Computed values

compound & space group & case & experimental value & theory & remark & result \\
\hline
AlRh$_{2}$Mg & Fm$\bar{3}$m, No. 225 & - & - & MACE-MPA-0 (machine-learned potential) & without LO-TO splitting & highest Γ-point phonon frequency 321 1/cm \\
WMoSeTe3 & P3m1 & -2.25% biaxial strain in the (0001) plane & - & HSE06@PBE & - & theoretical electronic band gap 1.05 eV \\
rutile-type NiF$_{2}$ & - & +1.6% uniaxial deformation along [110] & unstrained NiF2 (rutile, P42/mnm): ordered moment = 2 μB (for Ni) & PBEsol & - & largest atomic spin magnetic moment 1.615 Bohr magnetons; strain energy 1.293 meV per atom; σ$_{uniaxial}$ (tensile > 0) 2.826 GPa \\
Ti$_{2}$CsP$_{2}$ & I4/mmm, No. 139 & - & - & MS2 & - & density of states within about 0.2 eV of the Fermi energy 0.542 states/eV per atom \\
Sn$_{2}$CuAu & P$\bar{3}$m1, No. 164 & -1.5% uniaxial deformation along [1$\bar{1}$00] & - & LDA & doubtful: the k-mesh, or the interpolation on it, may be too coarse & density of states within about 0.2 eV of the Fermi energy 0.344 states/eV per atom; mean carrier speed at the Fermi energy 10.94 10⁵ m/s \\
ordered AlP$_{0.5}$As$_{0.5}$ & R3m, No. 160 & (0001) plane strained biaxially by +0.5% & - & PBEsol & - & strain energy 0.546 meV per atom; average in-plane normal stress (+ tensile, − compressive) 0.849 GPa \\
WC-type NbN & - & (10$\bar{1}$0) plane strained biaxially by -0.8% & unstrained NbN (WC type, P-6m2): a = 2.95, c = 2.772 Å (N-deficient, NbN0.80-NbN0.90); unstrained NbN (phase not stated): density = 8470 kg/m³, or 8.47 g/cm³ & PBE & - & lattice constant c 2.858 angstrom; crystal density 8.216 g/cm^3; average nearest-neighbor distance 2.223 angstrom; shortest center-to-vertex distance in the Nb coordination polyhedron 2.223 angstrom; maximum distance from Nb to its first-shell neighbors 2.231 angstrom; strain perpendicular to the (10$\bar{1}$0) plane 0.475 % \\
SrN$_{2}$ & I4/mmm, No. 139 & - & - & RPBE & - & theoretical electronic band gap 0.00 eV \\
Pb$_{2}$OSe & P$\bar{4}$m2, No. 115 & - & - & LDA & without LO-TO splitting & highest Γ-point phonon frequency 173 1/cm \\
GeSb$_{2}$Te$_{4}$ & - & 2D sheet, uniaxially strained in-plane by +1%, normal to a shortest lattice vector & - & LDA & doubtful & ionization potential 4.72 eV \\
RuNbS4 & - & sheet & - & PBE & - & average nearest-neighbor distance 2.395 angstrom; thickness excluding van der Waals radii 3.169 angstrom; length of lattice vector a 3.341 angstrom; lattice constant b 5.476 angstrom; mean Ru-site bond distance (CN = 6) 2.389 angstrom \\
BAl$_{2}$AsSb$_{2}$ & P3m1, No. 156 & - & - & MS2 & - & heat of formation -0.02 eV/atom \\
Ga$_{2}$AlP$_{2}$As & I$\bar{4}$m2, No. 119 & - & - & PBEsol & - & harmonic mean of the directional hole effective masses 0.212 mₑ; Hill shear modulus 47.21 GPa; Young's modulus (Voigt–Reuss–Hill average) 118.4 GPa; stiffness matrix element C11 152.7 GPa; stiffness matrix element C12 30.30 GPa \\
NiPd$_{2}$B$_{3}$ & Cmcm, No. 63 & - & - & PBE & - & theoretical electronic band gap 0.00 eV \\
ordered W$_{0.5}$Mo$_{0.5}$S$_{2}$ & P$\bar{6}$m2, No. 187 & (0001) plane strained biaxially by -3% & unstrained W0.5Mo0.5S2 (alloy, P63/mmc): band gap = 1.4 eV (photoluminescence at ambient conditions) & HSE06@PBE & - & theoretical electronic band gap 1.37 eV \\
ordered Zr$_{0.25}$Ti$_{0.75}$O$_{2}$ & P2, No. 3 & -0.8% uniaxial deformation along [001] & - & r2SCAN & doubtful & CBM effective mass 4.06 mₑ \\
ordered Cs$_{0.5}$K$_{0.5}$Cl & R$\bar{3}$m, No. 166 & (0001) plane strained biaxially by +1% & - & PBE0@PBE & - & theoretical minimum direct band gap 7.074 eV \\
VCr$_{2}$Te$_{4}$ & C2/m, No. 12 & (001) plane strained biaxially by -3% & - & PBEsol & - & net spin moment 1.01 μ_B/atom \\
PbGeMo$_{2}$Te$_{6}$ & R3, No. 146 & - & - & LDA (VWN) & - & density of states within about 0.2 eV of the Fermi energy 0.587 states/eV per atom; DOS spin polarization near E$_{F}$ 55.88 %; largest atomic spin magnetic moment 1.587 Bohr magnetons \\
AgCuNiBi & F-43m & - & - & PET-OMat-S (machine-learned potential) & - & lowest zone-centre optic mode frequency (negative when imaginary) 80.51 1/cm \\
GeSiO4 & Cmmm & +3% biaxial strain in the (001) plane & - & GW (G0W0 from PBEsol) & - & theoretical minimum direct band gap 5.131 eV \\
Sn$_{8}$CuCo & C222, No. 21 & - & - & MACE-MPA-0 (machine-learned potential) & - & heat of formation -0.02 eV/atom \\
Mo$_{2}$WNbSe$_{8}$ & Imm2, No. 44 & - & - & optB88-vdW & - & density of states within about 0.4 eV of the Fermi energy 0.266 states/eV per atom \\
TiVSSe$_{3}$ & P3m1, No. 156 & - & - & MACE-MPA-0 (machine-learned potential) & doubtful: it includes the strain energy of another functional's geometry & heat of formation -0.91 eV/atom \\